DFT results

HSE06 hybrid DFT predicts that LuAu2 in #191 has a density of electronic states g(E) within roughly 0.4 eV on either side of the Fermi level of 0.493 states/eV per atom.
r2SCAN+rVV10 predicts that Ta6CrMo5 in #71 has a density of electronic states g(E) within roughly 0.4 eV on either side of the Fermi level of 0.795 states/eV per atom.
r2SCAN meta-GGA predicts that NaHg in Cmcm (at 4 GPa) has a density of electronic states g(E) within roughly 0.4 eV on either side of the Fermi level of 0.358 states/eV per atom.
r2SCAN meta-GGA predicts that TiCo6Si5 in Cmmm (at 6 GPa) has a density of electronic states g(E) within roughly 0.4 eV on either side of the Fermi level of 0.387 states/eV per atom, a spin polarization near E_F of 13.23 % and a maximum site-projected spin moment of 1.094 μB.
HSE12s gives Mg2GdCu in #139 (lattice fixed to that of Mg2GdAg) a density of electronic states g(E) within roughly 0.4 eV on either side of the Fermi level of 0.500 states/eV per atom and a maximum site-projected spin moment of 7.444 μB.
DFT (PBEsol) predicts that ZrPd6Ga in #38 ((001) in-plane biaxial strain of +1.5%, no out-of-plane cell relaxation) has a density of electronic states g(E) within roughly 0.4 eV on either side of the Fermi level of 0.503 states/eV per atom, an E_strain of 8.646 meV atom⁻¹ and a mean biaxial stress (tension positive) of 5.888 GPa.
DFT (PBEsol) gives α-Fe (parallel spins) a density of electronic states g(E) within roughly 0.4 eV on either side of the Fermi level of 0.942 states/eV per atom, a spin polarization near E_F of 36.23 % and a maximum site-projected spin moment of 2.107 μB. Measurements on Fe (Im-3m) find an ordered moment of 2.2 μB (for Fe, neutron scattering).
DFT-LDA predicts that LuFeNO in #123 (AFM ↑↑↓↓) has a density of electronic states g(E) within roughly 0.4 eV on either side of the Fermi level of 0.620 states/eV per atom, a maximum site-projected spin moment of 3.245 μB and a ΔE vs. the FM-start solution of -31.11 meV per Fe atom.
DFT-LDA predicts that Sr3In2O4Te2 in R-3m has a density of electronic states g(E) within roughly 0.4 eV on either side of the Fermi level of 0.255 states/eV per atom.
HSE06+D3(BJ) predicts that C10H6Br2AgI4N2 in #2 (lattice fixed to that of C10H6Br2CuI4N2) (remark: doubtful: a missing or small moment may come from starting with too little spin, or none) has a density of electronic states g(E) within roughly 0.4 eV on either side of the Fermi level of 0.112 states/eV per atom.
BEEF-vdW predicts that LiMnSbO in Pmma (on the lattice of LiMnAsO) has a density of electronic states g(E) within roughly 0.4 eV on either side of the Fermi level of 0.241 states/eV per atom and a maximum site-projected spin moment of 2.785 μB.
HSE06 hybrid DFT predicts that Pd3Ni3Ag2AuSn6 in R3 (+2% biaxial strain in the (10-10) plane) has a density of electronic states g(E) within roughly 0.4 eV on either side of the Fermi level of 0.273 states/eV per atom, an E_strain of 7.060 meV atom⁻¹ and a mean biaxial stress (tension positive) of 3.123 GPa.
r2SCAN+rVV10 predicts that Ta3MoSe8 in #44 (ε_[100] = +1%, uniaxial) has a density of electronic states g(E) within roughly 0.4 eV on either side of the Fermi level of 0.559 states/eV per atom.
OFR2 gives FeIr3 in #221 (ε_[110] = +2.25%, uniaxial) a density of electronic states g(E) within roughly 0.4 eV on either side of the Fermi level of 1.032 states/eV per atom and a maximum site-projected spin moment of 2.701 μB.
rev-vdW-DF2 predicts that NbW3Se6Te2 in #156 has a density of electronic states g(E) within roughly 0.4 eV on either side of the Fermi level of 0.284 states/eV per atom.
r2SCAN meta-GGA predicts that Mn5Co6Ge in #71 (ε_[001] = -1%, uniaxial) has a density of electronic states g(E) within roughly 0.4 eV on either side of the Fermi level of 0.625 states/eV per atom, a spin polarization near E_F of 63.02 %, a maximum site-projected spin moment of 3.133 μB, an E_strain of 1.168 meV atom⁻¹ and a longitudinal stress in uniaxial tension (+) or compression (−) of -3.269 GPa.
r2SCAN meta-GGA predicts that MnRu2Li in #166 has a density of electronic states g(E) within roughly 0.4 eV on either side of the Fermi level of 0.952 states/eV per atom and a maximum site-projected spin moment of 2.344 μB.
r2SCAN meta-GGA predicts that In3HfRh8 in #156 has a density of electronic states g(E) within roughly 0.4 eV on either side of the Fermi level of 0.834 states/eV per atom.
rev-vdW-DF2+SOC gives Mo3VS8 in P-6m2 a density of electronic states g(E) within roughly 0.4 eV on either side of the Fermi level of 0.179 states/eV per atom, a maximum site-projected spin moment of 0.642 μB and a largest magnitude of the atomic orbital moment μ_L of 0.001 μB.
GAM gives bilayer nickelate La3Ni2O6 ((001) in-plane biaxial strain of +2.4%, no out-of-plane cell relaxation) a density of electronic states g(E) within roughly 0.4 eV on either side of the Fermi level of 0.747 states/eV per atom.
r2SCAN+rVV10 predicts that WTa3Se8 in #187 has a density of electronic states g(E) within roughly 0.4 eV on either side of the Fermi level of 0.496 states/eV per atom.
PBEsol+SOC predicts that Fe2Pt3Pd7 in #12 (under +5.4% shear between [010] and [100]) has a density of electronic states g(E) within roughly 0.4 eV on either side of the Fermi level of 1.056 states/eV per atom, a maximum site-projected spin moment of 3.212 μB and a largest magnitude of the atomic orbital moment μ_L of 0.067 μB.
r2SCAN meta-GGA predicts that InNi4 in #71 (ferromagnetic (110) sheets with alternating magnetization) has a density of electronic states g(E) within roughly 0.4 eV on either side of the Fermi level of 1.125 states/eV per atom, a maximum site-projected spin moment of 0.458 μB and a total energy relative to the FM-initialised calculation of 33.43 meV per Ni atom.
SOGGA predicts that V6MnCo in Cmmm (Cmmm order) has a density of electronic states g(E) within roughly 0.4 eV on either side of the Fermi level of 0.914 states/eV per atom.
DFT-LDA predicts that In6AlP3As4 in R3m (at 3 GPa) has a density of electronic states g(E) within roughly 0.4 eV on either side of the Fermi level of 0.435 states/eV per atom.
HSE06+D3(BJ) gives TaSn3S2Se6 in #156 (under an applied pressure of 4.5 GPa) a density of electronic states g(E) within roughly 0.4 eV on either side of the Fermi level of 0.134 states/eV per atom.
vdW-DF2 gives MgZrNi2 in P4/mmm (P4/mmm order with 67% unlike pairs) a density of electronic states g(E) within roughly 0.4 eV on either side of the Fermi level of 0.741 states/eV per atom.
PBEsol+SOC gives Co2NiIn3 in #123 a density of electronic states g(E) within roughly 0.4 eV on either side of the Fermi level of 0.708 states/eV per atom, a maximum site-projected spin moment of 0.601 μB and a largest magnitude of the atomic orbital moment μ_L of 0.038 μB.
BEEF-vdW predicts that ordered Sr1.5Ca1.5Zn in #10 has a density of electronic states g(E) within roughly 0.4 eV on either side of the Fermi level of 1.006 states/eV per atom.
r2SCAN+rVV10 predicts that VMo3Se5Te3 in #156 has a density of electronic states g(E) within roughly 0.4 eV on either side of the Fermi level of 0.510 states/eV per atom, a spin polarization near E_F of 20.01 % and a maximum site-projected spin moment of 1.429 μB.
DFT-LDA gives TiMo3Se2Te6 in #156 (-1.5% isotropic strain within the (0001) plane) a density of electronic states g(E) within roughly 0.4 eV on either side of the Fermi level of 0.304 states/eV per atom.
r2SCAN meta-GGA predicts that Ti3Ru4Ni2Al3 in #164 (remark: doubtful: the average over energy may be far from the value at the Fermi level itself, and can even change the other way) has a density of electronic states g(E) within roughly 0.4 eV on either side of the Fermi level of 0.338 states/eV per atom.